Simulation summary

Task: estimate the r2SCAN+U result for pyroxene CoGe₂O₆Sr.
Answer: largest site-resolved magnetic moment 2.64 Bohr magnetons, net magnetization 0.00 T and energy change from FM to the most stable non-FM ordering -3 meV per magnetic atom

When FeO6ReSr2 (I4/m) is measured, the saturation moment per atom is 0.27 μB (double perovskite, 4.2 K).
Task: estimate the r²SCAN result for double perovskite FeO₆ReSr₂ [#87].
Answer: largest site-resolved magnetic moment 3.73 Bohr magnetons, net magnetization 0.29 T, unsigned degree of spin polarisation at EF 100 % and energy change from FM to the most stable non-FM ordering 70 meV per magnetic atom

Q: What does r²SCAN give for triclinic Fe₁₃Si₂ [#2]?
A: The largest site-resolved magnetic moment is 2.75 Bohr magnetons, the net magnetization is 2.19 T, the unsigned degree of spin polarisation at EF is 30 % and the energy change from FM to the most stable non-FM ordering is 55 meV per magnetic atom.

Task: estimate the r²SCAN result for orthorhombic Nb₃Ti₅ [#25].
Answer: largest site-resolved magnetic moment 0.92 Bohr magnetons, net magnetization 0.00 T, unsigned degree of spin polarisation at EF 0.00 % and energy change from FM to the most stable non-FM ordering -48 meV per magnetic atom

Task: estimate the r²SCAN result for Ga7Ru(BF4)8 [P1] (remark: the magnetic order is undecided).
Answer: largest site-resolved magnetic moment 2.47 Bohr magnetons, net magnetization 0.05 T and energy change from FM to the most stable non-FM ordering 0.0 meV per magnetic atom

Q: What does r2SCAN+rVV10 give for tetragonal CoNi₈ [#139]?
A: The largest site-resolved magnetic moment is 2.07 Bohr magnetons, the net magnetization is 0.98 T, the unsigned degree of spin polarisation at EF is 68 % and the energy change from FM to the most stable non-FM ordering is 69 meV per magnetic atom.

Q: What does r2SCANh give for monoclinic B₂CoCu₂O₆ [#14] (remark: the magnetic order is undecided)?
A: The largest site-resolved magnetic moment is 2.63 Bohr magnetons, the net magnetization is 0.00 T and the energy change from FM to the most stable non-FM ordering is -4 meV per magnetic atom.

Task: estimate the r2SCAN+rVV10 result for trigonal O₉Ti₂V₄ [#165].
Answer: largest site-resolved magnetic moment 1.66 Bohr magnetons, net magnetization 0.00 T and energy change from FM to the most stable non-FM ordering -118 meV per magnetic atom

Task: estimate the r²SCAN result for hollandite-type O₈RbV₄.
Answer: largest site-resolved magnetic moment 1.00 Bohr magnetons, net magnetization 0.40 T, unsigned degree of spin polarisation at EF 100 % and energy change from FM to the most stable non-FM ordering 19 meV per magnetic atom

Task: estimate the r2SCAN+U+rVV10 result for monoclinic Ca₂MoO₆Ta [#11].
Answer: largest site-resolved magnetic moment 1.60 Bohr magnetons, net magnetization 0.00 T and energy change from FM to the most stable non-FM ordering -54 meV per magnetic atom

Q: What does r²SCAN give for tetragonal FePd₆Ti [#123]?
A: The largest site-resolved magnetic moment is 3.64 Bohr magnetons, the net magnetization is 0.46 T, the unsigned degree of spin polarisation at EF is 20 % and the energy change from FM to the most stable non-FM ordering is 8 meV per magnetic atom.

Q: What does r2SCAN+U give for monoclinic AuMn₆O₂₄P₇ [#11]?
A: The largest site-resolved magnetic moment is 4.27 Bohr magnetons, the net magnetization is 0.00 T and the energy change from FM to the most stable non-FM ordering is -2 meV per magnetic atom.

Task: estimate the r2SCAN+U result for hexagonal BLiMnO₃ [#174].
Answer: largest site-resolved magnetic moment 4.14 Bohr magnetons, net magnetization 0.00 T and energy change from FM to the most stable non-FM ordering -15 meV per magnetic atom

Task: estimate the r²SCAN result for triclinic Li₈O₂₄Ta₇W [#1] (remark: the magnetic order is undecided).
Answer: largest site-resolved magnetic moment 0.32 Bohr magnetons, net magnetization 0.03 T and energy change from FM to the most stable non-FM ordering -1 meV per magnetic atom

Q: What does r2SCAN0 give for trigonal Ba₉Ca₁₇O₂₇V [#156] (remark: the magnetic order is undecided)?
A: The largest site-resolved magnetic moment is 2.37 Bohr magnetons and the net magnetization is 0.04 T.

Task: estimate the r2SCAN+U result for tetragonal CaMg₂₄Ni₄O₃₂Zn₃ [#139].
Answer: largest site-resolved magnetic moment 1.65 Bohr magnetons, net magnetization 0.00 T and energy change from FM to the most stable non-FM ordering -94 meV per magnetic atom

Task: estimate the r2SCAN+rVV10 result for HfTi2Ge [Cmcm].
Answer: largest site-resolved magnetic moment 0.61 Bohr magnetons, net magnetization 0.00 T, unsigned degree of spin polarisation at EF 0.00 % and energy change from FM to the most stable non-FM ordering -17 meV per magnetic atom

Task: estimate the r2SCAN+U result for monoclinic Ca₃Ni₄O₃₂S₈V [#12] (remark: the magnetic order is undecided).
Answer: largest site-resolved magnetic moment 2.36 Bohr magnetons, net magnetization 0.06 T and energy change from FM to the most stable non-FM ordering -2 meV per magnetic atom

Task: estimate the r2SCAN+U result for tetragonal Cr₇CuO₄₈Sb₈Sr₁₆ [#87] (remark: the magnetic order is undecided).
Answer: largest site-resolved magnetic moment 2.43 Bohr magnetons, net magnetization 0.23 T and energy change from FM to the most stable non-FM ordering -15 meV per magnetic atom

Q: What does r2SCAN+rVV10 give for orthorhombic Cu₂Te₂Y₅ [#64]?
A: The largest site-resolved magnetic moment is 0.09 Bohr magnetons, the net magnetization is 0.04 T and the unsigned degree of spin polarisation at EF is 22 %.

Task: estimate the r2SCAN+U result for orthorhombic BiFeO₆PbTi [#44].
Answer: largest site-resolved magnetic moment 3.76 Bohr magnetons, net magnetization 0.00 T and energy change from FM to the most stable non-FM ordering -13 meV per magnetic atom

Q: What does r²SCAN give for monoclinic ErMoO₆Sr₂ [#14] (remark: 4f moments left out; the magnetic order is undecided)?
A: The largest site-resolved magnetic moment is 0.52 Bohr magnetons, the net magnetization is 0.09 T and the energy change from FM to the most stable non-FM ordering is 2 meV per magnetic atom.

Task: estimate the r2SCAN+U result for MnFeSiO4 [Pnma].
Answer: largest site-resolved magnetic moment 4.25 Bohr magnetons, net magnetization 0.00 T and energy change from FM to the most stable non-FM ordering -22 meV per magnetic atom

Task: estimate the r²SCAN result for cubic AlOSr₃ [#221].
Answer: largest site-resolved magnetic moment 0.29 Bohr magnetons, net magnetization 0.00 T, unsigned degree of spin polarisation at EF 0.00 % and energy change from FM to the most stable non-FM ordering -11 meV per magnetic atom

Experimentally, CoMoO6Te (P21212) has an ordered moment of 3.444 μB (single crystal, for Co, 5 K, single-crystal neutron diffraction).
Q: What does r2SCAN+U+rVV10 give for orthorhombic CoMoO₆Te [#18]?
A: The largest site-resolved magnetic moment is 2.61 Bohr magnetons, the net magnetization is 0.00 T and the energy change from FM to the most stable non-FM ordering is -12 meV per magnetic atom.

Q: What does r2SCAN+U give for YCu8Mn7O16 [P-1] (remark: the magnetic order is undecided)?
A: The largest site-resolved magnetic moment is 3.42 Bohr magnetons, the net magnetization is 0.12 T and the energy change from FM to the most stable non-FM ordering is -18 meV per magnetic atom.

Task: estimate the r²SCAN result for Ta2CoSi2 [C2/m].
Answer: largest site-resolved magnetic moment 0.61 Bohr magnetons, net magnetization 0.00 T, unsigned degree of spin polarisation at EF 0.00 % and energy change from FM to the most stable non-FM ordering -20 meV per magnetic atom

Q: What does r²SCAN give for hexagonal Sb₃Sn₃Ti₁₀ [#189]?
A: The largest site-resolved magnetic moment is 0.43 Bohr magnetons, the net magnetization is 0.09 T, the unsigned degree of spin polarisation at EF is 1 % and the energy change from FM to the most stable non-FM ordering is 11 meV per magnetic atom.

Q: What does OFR2 give for tetragonal Co₃Fe₂ [#139]?
A: The largest site-resolved magnetic moment is 2.81 Bohr magnetons, the net magnetization is 2.26 T, the unsigned degree of spin polarisation at EF is 39 % and the energy change from FM to the most stable non-FM ordering is 92 meV per magnetic atom.

Q: What does r²SCAN give for rhombohedral B₂CCe [#166]?
A: The largest site-resolved magnetic moment is 0.61 Bohr magnetons, the net magnetization is 0.00 T, the unsigned degree of spin polarisation at EF is 0.00 % and the energy change from FM to the most stable non-FM ordering is -10 meV per magnetic atom.

Task: estimate the r²SCAN result for ZrMnGe [P-62m].
Answer: largest site-resolved magnetic moment 3.50 Bohr magnetons, net magnetization 0.65 T, unsigned degree of spin polarisation at EF 1 % and energy change from FM to the most stable non-FM ordering 96 meV per magnetic atom

Q: What does r²SCAN give for MgPuO4 [Cmmm]?
A: The largest site-resolved magnetic moment is 1.95 Bohr magnetons, the net magnetization is 0.00 T and the energy change from FM to the most stable non-FM ordering is -3 meV per magnetic atom.